DFT results

When unstrained CdS (cubic, F-43m) is measured, the band gap is 2.5 eV (298 K). zinc-blende CdS (+1.5% biaxial strain in the (110) plane) was studied in PBE0, where its computed energy band gap equals 2.49 eV.
Within DFT-PBE, Ta2AsP (Imm2) (+4.5% uniaxial strain along [010], other dimensions held) is found to have a ΔE vs. the undeformed cell of 30.30 meV/atom, a σ_uniaxial (tensile > 0) of 12.44 GPa and a mean Fermi velocity ⟨v_F⟩ of 3.747 10⁵ m/s.
Cu2ZnGeTe4 (I-42m) (+3% uniaxial strain along [001], other dimensions held) was studied in DFT-PBEsol (remark: without LO-TO splitting), where its top zone-centre optical mode equals 213 cm^-1.
AuNi2Sn (Ama2) was studied in SevenNet-l3i5 (machine-learned potential), where its B_0 equals 126 GPa.
CsGeI2Br (Pmmm) (+2% biaxial strain in the (001) plane) was studied in DFT-r2SCAN, where its hole conductivity effective mass (directional harmonic mean) equals 0.381 m_e, its ΔE vs. the undeformed cell equals 3.958 meV/atom and its average in-plane stress (tensile positive) equals 0.802 GPa.
Within DFT-PBE, InAlN2 (P3m1) (P3m1 order with 12% unlike pairs) is found to have a volumetric mass density of 5.313 g/cc, a mean nearest-neighbor separation of 1.995 Å, an a of 3.348 Å and a unit cell dimension c of 21.87 Å.
As measured, unstrained BN (hexagonal, P63/mmc) has a highest zone-centre phonon of 1370 cm⁻¹ (Lorentz oscillator parameters from literature infrared data). Within rev-vdW-DF2, h-BN (P63/mmc) (-0.75% biaxial strain in the (0001) plane) (remark: without LO-TO splitting) is found to have a top zone-centre optical mode of 1387 cm^-1.
Within r2SCAN+D3(BJ), SbB5P6 (Amm2) is found to have a DOS near E_F (about ±0.4 eV) of 0.266 states/eV per atom.
Within DFT-PBE, L12 Ni3Pd (Pm-3m) (spins ferromagnetic) (remark: doubtful) is found to have a mean Fermi velocity ⟨v_F⟩ of 2.378 10⁵ m/s.
Experiment gives Sb (R-3m) a volume of 30.14 Å³/atom (diffraction). Within DFT-PBEsol, A7 Sb is found to have an atomic volume of 29.8 Å^3/atom.
Within DFT-PBEsol, TiMoCN (P3m1) is found to have a computed energy band gap of 0.00 eV.
PtMnSi (F-43m) was studied in SevenNet-l3i5 (machine-learned potential) (remark: without LO-TO splitting), where its top zone-centre optical mode equals 189 cm^-1.
Ga2S2Te (I41md) (at 4 GPa) was studied in DFT-PBEsol, where its lowest optical-branch frequency at the BZ center (negative for an imaginary mode) equals 42.98 cm^-1.
In the lab, unstrained TiO2 (I41/amd) shows a volume of 11.36 Å³/atom (diffraction). anatase TiO2 (-3% biaxial strain in the (100) plane) was studied in DFT-PBEsol, where its atomic volume equals 10.9 Å^3/atom.
PbSi2N4 (Pm) was studied in GFN1-xTB (tight binding) (remark: without LO-TO splitting), where its top zone-centre optical mode equals 860 cm^-1.
MgB2H8 (P42nm) (-1% biaxial strain in the (100) plane) was studied in DFT-r2SCAN, where its ΔE vs. the undeformed cell equals 0.268 meV/atom and its average in-plane stress (tensile positive) equals -0.387 GPa.
Within DFT-PBEsol, BaSrGa2As2 (Pm) is found to have a volumetric mass density of 5.336 g/cc, a mean nearest-neighbor separation of 2.806 Å, an a of 5.111 Å, a b of 4.268 Å, a unit cell dimension c of 7.336 Å and a β angle of the conventional unit cell of 90.48 deg.
In the lab, MoSe2 (3-layer polytype, R3m) shows an optical gap of 1.51 eV (nanostructure, 2 layers, photoluminescence). Within HSE06@PBE, 3R-MoSe2 (+2% biaxial strain in the (0001) plane, other dimensions held) is found to have a computed energy band gap of 1.16 eV.
Within DFT-PBEsol, Ca2Hg3Ge (R-3m) is found to have a DOS near E_F (about ±0.2 eV) of 0.445 states/eV per atom.
MnS2 (Fd-3m) (-0.75% uniaxial strain along [111]) was studied in DFT-PBEsol, where its magnetization M equals 0.94 μB/atom.
PbSi3C2Ge2 (Cmm2) (-2% uniaxial strain along [001]) was studied in GFN1-xTB (tight binding), where its DOS near E_F (about ±0.2 eV) equals 0.269 states/eV per atom, its ΔE vs. the undeformed cell equals 2.566 meV/atom and its σ_uniaxial (tensile > 0) equals -2.162 GPa.
W2SeTe3 (P-6m2) (P3m1 order with 0% unlike pairs) was studied in rev-vdW-DF2, where its formation energy from the elements equals -0.15 eV/atom.
Within PBE0@PBE, SrGa2O4 (Cc) is found to have a computed smallest direct gap of 5.428 eV.
Cs2LiAsBr6 (P4/mmm) was studied in DFT-PBE, where its DOS near E_F (about ±0.2 eV) equals 0.220 states/eV per atom.
Within DFT-PBEsol, KLaRu2O6 (P4/mmm) is found to have a DOS near E_F (about ±0.2 eV) of 0.684 states/eV per atom and an electron spin polarization in an energy window around E_F of 7.21 %.
Ba2ZrPbO6 (Fm-3m) was studied in DFT-PBEsol, where its formation energy from the elements equals -2.59 eV/atom.
Within DFT-PBE, BaSrRu2O6 (Amm2) (+3% uniaxial strain along [100]) is found to have an a of 7.763 Å, a b of 3.271 Å, a unit cell dimension c of 10.31 Å, a volumetric mass density of 6.636 g/cc, a mean nearest-neighbor separation of 2.149 Å and a shortest bond length from Sr to its first coordination sphere of 2.575 Å.
Within rSCAN, Mg5Zn2S7 (Immm) (remark: doubtful) is found to have a hole conductivity effective mass (directional harmonic mean) of 0.636 m_e.
As measured, KF (Fm-3m) has a shear modulus of 16.41 GPa (rock salt, 300 K, Hill average of single-crystal constants, ultrasonic pulse), a Young's modulus of 42.58 GPa (NaCl structure, polycrystal, 298 K, Voigt-Reuss-Hill average of single-crystal constants, from single-crystal elastic constants), a C11 of 65.6 GPa (NaCl structure, single crystal, 298 K, adiabatic, ultrasonic), a C12 of 15.2 GPa (single crystal, 300 K) and a C44 of 12.52 GPa (NaCl type, single crystal, 300 K, adiabatic). Within PW91, KF (Fm-3m) is found to have a G_Hill of 17.94 GPa, a polycrystalline Young's modulus (Hill) of 44.81 GPa, an elastic stiffness constant C11 of 62.81 GPa, an elastic stiffness constant C12 of 13.24 GPa and an elastic stiffness constant C44 of 14.42 GPa.
GaInN2 (R-3m) (on the lattice of GaScN2) was studied in DFT-PBEsol, where its lowest optical-branch frequency at the BZ center (negative for an imaginary mode) equals 153.2 cm^-1.
PdNiB2 (Pmn21) was studied in AM05, where its DOS near E_F (about ±0.2 eV) equals 0.379 states/eV per atom.
MgHf (R-3m) was studied in PET-OMat-S (machine-learned potential) (remark: without LO-TO splitting), where its top zone-centre optical mode equals 220 cm^-1.